monazite-(Nd) (NdPO4): calculated and measured properties

Young's modulus. Calculations give 117 GPa with RPBE, 147 GPa with B3LYP, 151 GPa with PBE+D3, 154 GPa with HSE06 hybrid DFT, 164 GPa with r2SCANh, 171 GPa with DFT-LDA, 139 GPa with DFT (PBE), 168 GPa with HSE06+D3, 160 GPa with r2SCAN meta-GGA, 149 GPa with AM05, 156 GPa with DFT (PBEsol), 166 GPa with r2SCAN+D3, 154 GPa with LAK and 156 GPa with PBE0. In the lab it is 164 GPa (polycrystal) and 157 GPa (monazite).

Lattice thermal conductivity at 300 K. Calculations give 3.7 W/(m K) with r2SCAN meta-GGA. Experiment gives 3.05 W/(m K) (thermal conductivity, polycrystal, 298 K, from thermal diffusivity) and 4.4 W/(m K) (thermal conductivity, polycrystal, 323 K).

Static dielectric constant. Calculations give 13.4 with RPBE, 11 with HSE06 hybrid DFT, 11.7 with revPBE+D3, 10.6 with r2SCAN+D4, 12.1 with DFT (PBE), 10.4 with HSE06+D3, 11.4 with DFT (PBEsol), 10.5 with r2SCANh, 10.7 with DFT-LDA, 10.5 with r2SCAN+rVV10, 10.8 with r2SCAN meta-GGA, 10.4 with HSEsol, 10.9 with PBE0 and 10.6 with r2SCAN+D3. Measurements give 10.3 (ceramic, microwave frequency).